First-principles data

Ta4VW (Pmmm), 1 + 1 superlattice / PET-OMAD-S (machine-learned potential) / formation energy from the elements -0.02 eV atom⁻¹
YScC3N6 (Cm), 1 + 1 superlattice / mBEEF (remark: doubtful: it includes the strain energy of another functional's geometry) / formation energy from the elements -0.89 eV atom⁻¹
LaRh2Si2N (I4/mmm) / SevenNet-l3i5 (machine-learned potential) / formation energy from the elements -1.09 eV atom⁻¹
CsKAgF5 (Pmmm), SL with (m, n) = (3, 3) / r2SCAN / formation energy from the elements -2.15 eV atom⁻¹
A-type Lu2O3 (P-3m1) / HSE06 / formation energy from the elements -3.60 eV atom⁻¹; vs experiment: Lu2O3 (Ia-3): formation enthalpy = -452.8 kcal/mol (298 K, combustion calorimetry)
CrCu3 (Pm-3m) / RPA@r2SCAN (remark: not the ground state; doubtful: it includes the strain energy of another functional's geometry) / formation energy from the elements 0.42 eV atom⁻¹
AgCuIn2 (P-6m2) / WC / formation energy from the elements 0.14 eV atom⁻¹
Cd4SeTe3 (P3m1) / SCAN (remark: doubtful: it includes the strain energy of another functional's geometry) / formation energy from the elements -0.52 eV atom⁻¹
NaLiSc2S4 (P3m1), SL with (m, n) = (2, 2) / r2SCAN / formation energy from the elements -2.01 eV atom⁻¹
MgY3Al2 (P4/mmm) / r2SCAN / formation energy from the elements -0.37 eV atom⁻¹
Ti4Sn2CP (P-6m2), SL with (m, n) = (2, 2) / OFR2 (remark: doubtful: it includes the strain energy of another functional's geometry) / formation energy from the elements -0.78 eV atom⁻¹
MgLaNdCoCd (Pmmm), SL with (m, n) = (1, 1) / PBEsol / formation energy from the elements -0.14 eV atom⁻¹
VRu2Zn (Fm-3m) / TM (remark: doubtful: it includes the strain energy of another functional's geometry) / formation energy from the elements -0.25 eV atom⁻¹
Ca2HfTiSb4 (P2/m), SL with (m, n) = (1, 1) / HSE06 (remark: doubtful: it includes the strain energy of another functional's geometry) / formation energy from the elements -0.80 eV atom⁻¹
ZrTiTa2Co2 (Cmme), SL with (m, n) = (2, 2) / PBEsol / formation energy from the elements -0.25 eV atom⁻¹
AgAu6In (P-6m2) / r2SCAN+D3(BJ) (remark: doubtful: it includes the strain energy of another functional's geometry) / formation energy from the elements -0.11 eV atom⁻¹
AuIn2 (I4/mcm) / r2SCAN-L (remark: doubtful: it includes the strain energy of another functional's geometry) / formation energy from the elements -0.15 eV atom⁻¹; vs experiment: AuIn2 (Fm-3m): formation enthalpy = -18 kcal/mol, or -0.26 eV/atom (298.15 K)
CsKBa2Sb2 (P-3m1), SL with (m, n) = (1, 1) / LDA (remark: doubtful: it includes the strain energy of another functional's geometry) / formation energy from the elements -0.83 eV atom⁻¹
MnVFeSi (Pmm2), SL with (m, n) = (4, 4) / SevenNet-0 (machine-learned potential) / formation energy from the elements -0.38 eV atom⁻¹
Co4Pt2Al3Ga3 (Pmmm), SL with (m, n) = (1, 1) / r2SCAN-L (remark: doubtful: it includes the strain energy of another functional's geometry) / formation energy from the elements -0.49 eV atom⁻¹
Zr2SnPt (Amm2), SL with (m, n) = (1, 1) / LDA (remark: doubtful: it includes the strain energy of another functional's geometry) / formation energy from the elements -0.72 eV atom⁻¹
Nb2Mo4Co3Ru3 (Pmm2), SL with (m, n) = (1, 1) / SOGGA11 (remark: doubtful: it includes the strain energy of another functional's geometry) / formation energy from the elements 0.09 eV atom⁻¹
HfMn2AsP (P4/mmm), SL with (m, n) = (1, 1) / PET-OMat-S (machine-learned potential) / formation energy from the elements -0.56 eV atom⁻¹
Y2MoO2 (I4/mmm) / r2SCAN / formation energy from the elements -1.99 eV atom⁻¹
Hf4V (C2/m) / PBEsol / formation energy from the elements 0.14 eV atom⁻¹
LiHg2InSe2S2 (P-4), SL with (m, n) = (2, 2) / rSCAN / formation energy from the elements -0.65 eV atom⁻¹
CdY3Al2 (P4/mmm) / HSE06 / formation energy from the elements -0.47 eV atom⁻¹
1T-ZrTe2 (P-3m1) / BEEF-vdW / formation energy from the elements -0.87 eV atom⁻¹; vs experiment: formation enthalpy = -294.1 kJ/mol, or -1.016 eV/atom (powder, 298.15 K, fluorine combustion calorimetry)
YAgTe2 (P-3m1) / HSE06 / formation energy from the elements -1.12 eV atom⁻¹
Cs2BiSbTe4 (Pm), SL with (m, n) = (2, 2) / PBEsol / formation energy from the elements -0.56 eV atom⁻¹
MgAgAs (P4/nmm) / PBEsol / formation energy from the elements -0.31 eV atom⁻¹
Cu3Ag3Al2 (Pmm2), 1 + 1 superlattice / r2SCAN / formation energy from the elements -0.03 eV atom⁻¹